Calculated properties

According to WC, SnPbTe$_2$(11-20) (space group R-3m) (t$_{film}$ = 4.5 Å) has a theoretical band-gap energy of 0.9 eV.
According to PBEsol, V$_2$Nb$_3$N$_5$(010) (space group Amm2) (t$_{film}$ = 7.1 Å) has a theoretical band-gap energy of 0.0 eV.
At the PBE level, a (110)-oriented film of Nb (niobium) (~12 Å thick, outermost Nb replaced by Ni) shows a theoretical band-gap energy of 0.0 eV.
At the PBE0@PBE level, a two-dimensional crystal of MoWO$_6$ (space group Pm) (1L) shows a theoretical band-gap energy of 3.4 eV.
At the HSE06+D3(BJ) level, HgZnSTe(11-20) (space group P3m1) (t$_{film}$ = 4.3 Å) shows a theoretical band-gap energy of 2.9 eV.
At the revPBE level, the (11-20) surface of InVC2 (space group R3m) (10.2 Å film) shows a theoretical band-gap energy of 0.3 eV.
At the PBE level, MgGeN$_2$ (magnesium germanium nitride) (space group P3m1) (remark: doubtful: the gap is so narrow that the bands may be crossed or inverted) shows a theoretical band-gap energy of 0.1 eV. In experiments on MgGeN2 (Pna21), the band gap is 4.28 eV (film, optical transmittance).
At the WC level, Al$_2$NiCo (space group P2$_1$) shows a theoretical band-gap energy of 0.0 eV.
At the r2SCAN level, Ga$_3$Pd$_7$(010) (space group C2/m) (t$_{film}$ = 4.1 Å) shows a theoretical band-gap energy of 0.0 eV.
At the HSE06 level, a two-dimensional crystal of CrCl$_3$ (chromium(III) chloride) shows a theoretical band-gap energy of 4.1 eV.
At the HSE06 level, Sn$_2$SeTe (space group R-3m) (remark: doubtful: the step to a band edge, which was taken from another method's bands, may not hold here) shows a theoretical band-gap energy of 0.0 eV.
At the HSE06@PBE level, the (0001) facet of SnO$_2$ (tin dioxide) (space group P3$_1$21) (t$_{film}$ = 6.3 Å) shows a theoretical band-gap energy of 3.0 eV. Experimentally, SnO2 (P42/mnm) has a band gap of 3.7 eV (n-type).
According to PBE+D3, a two-dimensional crystal of BiSbSeTe$_2$ (space group R3m) (2L) has a theoretical band-gap energy of 0.5 eV.
At the GLLB-SC level, a sheet of GaBi2SbTe6 shows a theoretical band-gap energy of 0.5 eV.
According to HSE06+D3(BJ), the (11-20) surface of AgBiAsI (space group R3m) (6.2 Å film) (remark: doubtful: the cells may differ in a second way, such as a distortion that only some of them made, so their differences needn't come from the stated change) has a theoretical band-gap energy of 0.0 eV.
At the HSE06 level, a two-dimensional crystal of GaInSe$_2$ (space group P-3m1) (1L) shows a theoretical band-gap energy of 2.5 eV.
At the HSE06@PBE level, AlInN$_2$(11-20) (space group P3m1) (t$_{film}$ = 5.0 Å) shows a theoretical band-gap energy of 1.8 eV. As measured, Al0.5In0.5N (alloy, wurtzite, P63mc) has an optical gap of 2.56 eV (film, sputtered on sapphire, degenerate n-type 10^20-10^21 cm-3, Burstein-Moss shifted).
At the HSE06 level, a two-dimensional crystal of InSb$_3$Se$_4$S$_2$ shows a theoretical band-gap energy of 1.1 eV.
According to revPBE, a (100)-oriented film of Ga$_3$Ta (~10 Å thick, outermost Ga replaced by Cd) has a theoretical band-gap energy of 0.0 eV.
At the HSE06@PBE level, Ga$_3$PAs$_2$(10-10) (space group P6$_3$mc) (t$_{film}$ = 10.2 Å) shows a theoretical band-gap energy of 1.7 eV.
According to PBE0@PBE, monoclinic hafnia has a theoretical band-gap energy of 6.6 eV. When it is measured, the band gap is 5.7 eV (monoclinic).
At the LDA level, the (11-20) surface of HgZn4Se3Te2 (space group R3m) (6.2 Å film) shows a theoretical band-gap energy of 1.7 eV.
At the HSE06@PBE level, Al$_2$In$_2$P$_3$As (space group Pm) shows a theoretical band-gap energy of 1.7 eV.
At the vdW-DF level, Ru$_4$Mn$_8$Si$_3$Ge (space group P-43m) (remark: doubtful) shows a theoretical band-gap energy of 0.0 eV.